Calculated properties

According to r2SCAN+D4, In4Ga2P3Bi3 (Pmm2) has a volume of 29.2 Å³/atom.
At the DFT (r2SCAN) level, Na4LiI5 (Immm) shows a volume of 32.5 Å³/atom.
According to AM05, GaAl2BN4 (I-4) (-3% biaxial strain in the (001) plane) has a volume of 9.1 Å³/atom.
According to DFT (r2SCAN), Ba2Zn2Al (Immm) has a volume of 30.3 Å³/atom.
According to r2SCAN+D3(BJ), ZnCd2S3 (Cmc21) has a volume of 22.9 Å³/atom.
According to rVV10, HfS3 (P21/m) (+3% uniaxial strain along [010]) has a volume of 21.3 Å³/atom.
At the r2SCAN+rVV10 level, SnSe (P63mc) shows a volume of 28.8 Å³/atom. In experiments on SnSe (Fm-3m), the volume is 27.27 Å³/atom (diffraction).
According to HISS, CdSnPAs (I212121) (+2% biaxial strain in the (100) plane) has a volume of 26.8 Å³/atom.